Calculated properties

[r²SCAN] Y3CuO5 (P1, No. 1): atomic volume = 14.9 Å³ per atom
[r²SCAN] NbGa3B2 (C2, No. 5): crystallographic density Dx = 6.24 g/cm³, energy relative to competing phases = 54 meV per atom, atomization energy per atom = 4.88 eV atom⁻¹, DOS at EF = 0.22 per eV per atom
[r2SCAN+rVV10] TiAuZnSb (Cm, No. 8): crystallographic density Dx = 9.45 g/cm³, atomization energy per atom = 3.60 eV atom⁻¹, DOS at EF = 0.505 per eV per atom
[r2SCAN+rVV10] ZrRuP2 (Pnma, No. 62): formation energy = -0.81 eV atom⁻¹
[r²SCAN] Nd2O3 (I4/mmm, No. 139) (remark: 4f moments left out): total magnetic moment per atom = 0.00 μB/atom
[r²SCAN] Sr3Y2Si3 (C2/c): formation energy = -0.56 eV atom⁻¹
[r²SCAN] BaLa5Ga3 (P4): atomic volume = 33.7 Å³ per atom
[r2SCAN+DMFT at 600 K with J = 0.3 eV and a fixed double counting] CoTi2N2 (P4/nmm), j: 0.3, double counting: fixed, bands: r2scan, kelvin: 600: share of the density of states projected onto magnetic ions at the poorer gap edge in dynamical mean-field theory (0 if there is no gap or a wide band sets it) = 0.00 %
[r2SCAN+U] CoO2 (I-42d, No. 122): crystallographic density Dx = 2.63 g/cm³, energy relative to competing phases = 382 meV per atom
[r2SCAN+U] CoSc2ZrO6 (I4/mmm): formation energy = -3.03 eV atom⁻¹
[HSE06] CaSiN2 (I-42d, No. 122): theoretical VBM–CBM gap = 5.41 eV [lab value: CaSiN2 (Pbca): optical gap 4.5 eV (at an unstated temperature, by diffuse reflectance)]
[r2SCAN+U] 2H-CuCoO2: bulk elastic modulus = 201 GPa
[r²SCAN] Ga8Si (Pmna): total magnetic moment per atom = 0.00 μB/atom
[r²SCAN] L10 MnAl: crystallographic density Dx = 4.87 g/cm³, energy relative to competing phases = -67 meV per atom, DOS at EF = 0.36 per eV per atom [lab value: MnAl (τ (L1_0), P4/mmm): density 5.2 g/cm³]
[r2SCAN+rVV10] CuAlSn2O6 (Pc, No. 7): maximum atomic magnetic moment μ_max = 0.07 μB, magnetic polarization J = 0.01 T, absolute spin polarisation at the Fermi level = 60 %
[r2SCAN+rVV10] zinc-blende AlAs (F-43m, No. 216): theoretical Eg^dir = 2.66 eV [lab value: smallest direct gap 2.9 eV (zinc blende, photoresponse of surface barrier contact)]